When Bi1 Fe2 N1 P1 Sr2 [Cm, No. 8] is calculated with DFT-HSE06, the computed energy band gap is 0.00 eV.
When Co1 Ir1 Ta1 Zn1 [F-43m, No. 216] is calculated with DFT-PBEsol, the ρ is 14.96 g cm⁻³, the mean nearest-neighbor separation is 2.618 Å, the length of lattice vector a is 6.045 Å and the mean distance between the iridium site and the 8 closest atoms is 2.618 Å.
When Ge1 S1 Se1 [P63mc, No. 186] is calculated with DFT (LDA) (remark: without LO-TO splitting), the highest Γ-point phonon frequency is 353 cm-1.
We ran DFT-r2SCAN on Hf1 N2 Si1 V4 [P-6m2, No. 187] and found that its DOS near E_F (about ±0.2 eV) is 0.763 states/eV per atom.
When Hf2 In1 Os1 [P4/mmm, No. 123] is calculated with DFT-r2SCAN (remark: doubtful), the DOS near E_F (about ±0.2 eV) is 0.632 states/eV per atom and the ⟨v_F⟩ is 3.178 10⁵ m/s.
We ran PET-OMAD-S+D3(BJ) (machine-learned potential) on ZrS2Br2 [C2/m] and found that its cell volume per atom is 23.8 Å³ per atom.
We ran PET-OMat-S (machine-learned potential) on Ag2 Na1 Se2 Tl1 [P-3m1, No. 164] and found that its cell volume per atom is 25.3 Å³ per atom.
We ran GAM on S3 Se5 V1 W3 [P3m1, No. 156] and found that its magnetic moment per atom is 0.07 Bohr magnetons per atom.
Experimentally, Fe1 Ni1 (P4/mmm) has a volume of 11.49 Å³/atom (diffraction). When Fe1 Ni1 [Pm-3m, No. 221] is calculated with SevenNet-l3i5 (machine-learned potential), the cell volume per atom is 11.3 Å³ per atom.
We ran MACE-MPA-0+D3(BJ) (machine-learned potential) on Cd2 Mg3 Te6 Zn1 [P3m1, No. 156] and found that its elastic modulus C44 is 9.90 GPa, its ν (Hill average) is 0.363, its polycrystalline longitudinal elastic wave velocity v_l is 3.489 km s⁻¹, its isotropic aggregate V_S is 1.617 km s⁻¹ and its θ_D from elastic constants is 169.0 K.
We ran DFT-HSE06 on Sr2Ni2SnSi3 [Cm] (+1.5% uniaxial strain along [100], other dimensions held) and found that its computed energy band gap is 0.00 eV.
When CO2 (Pa-3) at ambient pressure is measured, the volume is 14.82 Å³/atom (150 K, diffraction). We ran PET-MAD-S 1.6+D3(BJ) (machine-learned potential) on CO2 [Pnma] (at 3 GPa) and found that its cell volume per atom is 11.8 Å³ per atom.
We ran GFN1-xTB (tight binding) on Pb3SnTe4 [Cmmm] and found that its polycrystalline shear modulus in the Voigt-Reuss-Hill approximation is 54.05 GPa, its VRH-averaged elastic modulus E is 137.4 GPa, its ν (Hill average) is 0.271, its polycrystalline longitudinal elastic wave velocity v_l is 4.370 km s⁻¹, its isotropic aggregate V_S is 2.450 km s⁻¹ and its θ_D from elastic constants is 264.7 K.
We ran DFT-r2SCAN on C1 S14 [R-3m, No. 166] ((0001) in-plane biaxial strain of +1.5%) and found that its computed E_g (direct) is 2.911 eV.
We ran DFT (LDA) on Ba2 Ge1 Te4 [P21/m, No. 11] (remark: doubtful: it includes the strain energy of another functional's geometry) and found that its ΔE_f is -1.00 eV/atom.
In the lab, Ir1 O4 Sr2 (single-layer Ruddlesden-Popper, tetragonal, I41/acd) shows an ordered moment of 0.29 μB (for Ir, neutron powder diffraction). We ran vdW-DF-cx on Ir1 O4 Sr2 [P2/m, No. 10] and found that its DOS near E_F (about ±0.2 eV) is 0.532 states/eV per atom, its spin polarization P close to the Fermi level is -64.98 % and its maximum spin magnetic moment on a single atom is 0.457 Bohr magnetons.
When rock-salt ScP [Fm-3m] is calculated with DFT-PBEsol, the polycrystalline longitudinal elastic wave velocity v_l is 7.449 km s⁻¹, the isotropic aggregate V_S is 4.372 km s⁻¹ and the θ_D from elastic constants is 549.5 K.
When K4Au2PBi [Amm2] (+1% uniaxial strain along [100]) is calculated with DFT-r2SCAN (remark: doubtful), the hole effective mass (harmonic mean over directions) is 1.182 m_0.
When anti-CdI2-type Ti2O (-3% [1-100] uniaxial strain) is calculated with SCAN, the DOS near E_F (about ±0.2 eV) is 0.342 states/eV per atom and the ⟨v_F⟩ is 4.017 10⁵ m/s.
We ran DFT-HSE06 on InAlPAs [P3m1] (on the lattice of InAlPSb) and found that its computed E_g (direct) is 0.832 eV.
When Ru3 Si2 Zn1 [P4/mmm, No. 123] is calculated with LAK, the DOS near E_F (about ±0.2 eV) is 0.576 states/eV per atom.
We ran MS-PBEl on Ag (ε_biax = +1.5% in the (111) plane, all other strains zero) and found that its DOS near E_F (about ±0.2 eV) is 0.268 states/eV per atom, its ⟨v_F⟩ is 14.20 10⁵ m/s, its total energy per atom referenced to zero strain is 5.075 meV per atom and its average in-plane stress (tensile positive) is 3.133 GPa.
We ran r2SCAN+rVV10 on SnGeSe2 [Pm] and found that its smallest first-neighbour distance of selenium is 2.542 Å and its first-shell Se bond distance (max.) is 2.786 Å.
When Co4In3Ni3 [P3m1] is calculated with DFT-r2SCAN, the magnetic moment per atom is 0.93 Bohr magnetons per atom.